Computed values

Task: estimate the optB88-vdW result for chalcopyrite CuGaS₂ [I4̄2d].
Answer: lattice parameter a 5.373 Å and c 10.626 Å
In experiments on CuGaS2 (I-42d), a = 5.36, c = 10.49 Å (chalcopyrite, 298 K).

Task: estimate the LAK result for KTP-type RbTiO(PO₄).
Answer: lattice parameter a 13.012 Å, unit-cell edge length b 6.534 Å and c 10.577 Å
Experiment gives RbTiO(PO4) (Pna21) a = 12.963, b = 6.503, c = 10.562 Å (293 K, diffraction, on the paper's own axes).

Q: What does PBE0 give for BaGa4Se7 [Pc]?
A: The lattice parameter a is 7.696 Å, the unit-cell edge length b is 6.598 Å, the c is 14.944 Å and the crystallographic angle β is 120.81 deg.
Experiment gives it a = 7.625, b = 6.511, c = 14.702 Å (X-ray diffraction, on the paper's own axes).

Q: What does MS2 give for FeB-type HfSi?
A: The lattice parameter a is 6.838 Å, the unit-cell edge length b is 3.755 Å and the c is 5.201 Å.
As measured, HfSi (Pnma) has a = 6.889, b = 3.772, c = 5.223 Å (diffraction, on the paper's own axes).

Task: estimate the PBE result for GdVO₄ [I4₁/amd].
Answer: lattice parameter a 7.278 Å and c 6.370 Å
When GdVO4 (I41/amd) is measured, a = 7.211, c = 6.35 Å (zircon type, X-ray diffraction).

Q: What does PBEsol give for BaPd(IO3)4 [P1]?
A: The lattice parameter a is 5.794 Å, the unit-cell edge length b is 7.296 Å, the c is 7.913 Å, the unit cell angle ∠(b, c) is 105.23 deg, the crystallographic angle β is 93.67 deg and the interaxial angle gamma is 113.37 deg.

Q: What does r2SCAN give for Magnéli phase Ti₄O₇?
A: The lattice parameter a is 5.614 Å, the unit-cell edge length b is 6.935 Å, the c is 7.124 Å, the unit cell angle ∠(b, c) is 64.16 deg and the interaxial angle gamma is 74.81 deg.
Measurements on it find a = 5.593 Å (X-ray diffraction, on the paper's own axes).

Task: estimate the PBEsol result for FeSi-type MnSi.
Answer: lattice parameter a 4.474 Å
In the lab, MnSi (P213) shows a = 4.56 Å (B20, 298 K).

Q: What does BEEF-vdW give for LiInS2 [Pna21]?
A: The lattice parameter a is 6.998 Å, the unit-cell edge length b is 8.149 Å and the c is 6.598 Å.
Measurements on LiInS2 (Pna21) find a = 6.887, b = 8.05, c = 6.474 Å (diffraction, on the paper's own axes).

Task: estimate the revPBE result for roquesite (CuInS₂).
Answer: lattice parameter a 5.627 Å and c 11.337 Å
In the lab, it shows a = 5.523 Å (chalcopyrite).

Task: estimate the RPBE result for pyrite-type RuS₂ [Pa3̄].
Answer: lattice parameter a 5.683 Å
Experiment gives RuS2 (Pa-3) a = 5.59 Å (pyrite).

Q: What does HSE06 give for YFe₃ [R3̄m]?
A: The lattice parameter a is 5.319 Å and the c is 24.850 Å.
Measurements on it find a = 5.133, c = 24.6 Å (PuNi3 type).

Q: What does HSE06+D3 give for o-SiP?
A: The lattice parameter a is 3.479 Å, the unit-cell edge length b is 20.302 Å and the c is 13.112 Å.
Measurements on it find a = 3.526, b = 20.563, c = 13.666 Å (single crystal, 293 K, single-crystal X-ray diffraction, on the paper's own axes).

Q: What does RPBE give for ThMn12-type TiBe₁₂?
A: The lattice parameter a is 7.382 Å and the c is 4.192 Å.
When it is measured, a = 7.35 Å (Mn12Th type).

Q: What does r2SCAN give for Li₂Mo₂O₅(SeO₃)₂ [Pmn2₁]?
A: The lattice parameter a is 8.291 Å, the unit-cell edge length b is 16.699 Å and the c is 19.269 Å.

Task: estimate the PBE result for Ni₂TiSn [Fm3̄m].
Answer: lattice parameter a 6.127 Å
Measurements on it find a = 6.089 Å (diffraction).

Task: estimate the BLYP result for Zn₃In₂S₆ [P3m1].
Answer: lattice parameter a 3.987 Å and c 19.001 Å
In experiments on it, a = 3.87, c = 18.9 Å (X-ray diffraction).

Q: What does r2SCAN+D4 give for AuCu3-type UAl₃?
A: The lattice parameter a is 4.271 Å.
In experiments on it, a = 4.254 Å.

Task: estimate the MS2 result for CsOH [Cmc21].
Answer: lattice parameter a 4.345 Å, unit-cell edge length b 11.441 Å and c 4.495 Å

Q: What does AM05 give for monoclinic Li₂CO₃?
A: The lattice parameter a is 8.339 Å, the unit-cell edge length b is 5.000 Å, the c is 6.294 Å and the crystallographic angle β is 113.92 deg.
When it is measured, a = 8.361, b = 4.977, c = 6.196 Å (298 K, neutron powder diffraction, on the paper's own axes).

Task: estimate the BLYP result for Heusler Co₂FeGe.
Answer: lattice parameter a 5.835 Å
In the lab, it shows a = 5.743 Å (powder X-ray diffraction).

Q: What does r2SCAN give for hcp Hf [P6₃/mmc]?
A: The lattice parameter a is 3.194 Å and the c is 5.039 Å.
Experimentally, Hf (P63/mmc) has a = 3.2 Å (hexagonal).

Q: What does r2SCAN give for γ-CuBr [F-43m]?
A: The lattice parameter a is 5.656 Å.
In the lab, it shows a = 5.69 Å (γ, cubic).

Task: estimate the vdW-DF-cx result for tetragonal Ni₃P.
Answer: lattice parameter a 8.871 Å and c 4.337 Å
Experiment gives it a = 8.954, c = 4.386 Å (tI32).

Q: What does optB86b-vdW give for Tl₂BiP₂S₇ [C2/c]?
A: The lattice parameter a is 23.084 Å, the unit-cell edge length b is 6.698 Å, the c is 18.432 Å and the crystallographic angle β is 121.08 deg.

Task: estimate the r2SCAN-L result for KBiSe2 [R-3m].
Answer: lattice parameter a 4.283 Å and c 22.945 Å
Measurements on KBiSe2 (R-3m) find a = 4.264, c = 23.029 Å (298 K, synchrotron powder diffraction).

Task: estimate the r2SCAN0 result for tetragonal CsAuCl₃ perovskite.
Answer: lattice parameter a 7.537 Å and c 10.961 Å
In the lab, it shows a = 7.51, c = 10.89 Å (K7_6).

Q: What does rVV10 give for ErPdSb [F-43m]?
A: The lattice parameter a is 6.615 Å.
In experiments on it, a = 6.472 Å (single crystal, single-crystal X-ray diffraction).

Task: estimate the vdW-DF-cx result for PrLuSe3 [Cmcm].
Answer: lattice parameter a 4.005 Å, unit-cell edge length b 12.933 Å and c 9.899 Å
Measurements on PrLuSe3 (Cmcm) find a = 4.005, b = 12.996, c = 9.865 Å (193 K, diffraction, on the paper's own axes).

Task: estimate the vdW-DF3-opt2 result for vulcanite CuTe [Pmmn].
Answer: lattice parameter a 3.209 Å, unit-cell edge length b 3.992 Å and c 7.030 Å
When it is measured, a = 3.1, b = 4.02, c = 6.86 Å (diffraction, on the paper's own axes).

Task: estimate the rev-vdW-DF2 result for NbAu₂ [P6/mmm].
Answer: lattice parameter a 4.660 Å and c 2.748 Å
In experiments on it, a = 4.61, c = 2.72 Å (diffraction).

Task: estimate the LDA result for half-Heusler MnIrSn.
Answer: lattice parameter a 5.993 Å
Experimentally, it has a = 6.182 Å (diffraction).